{"compound": "Cs4TiSnCl12", "space_group": "P4/mmm", "method": "PBEsol", "effective mass of electrons [mₑ]": 3.22}
{"compound": "perovskite SnCdO₃", "method": "PBE0", "calculated band gap [eV]": 3.29, "experiment": "optical gap 3.0 eV (at an unstated temperature)"}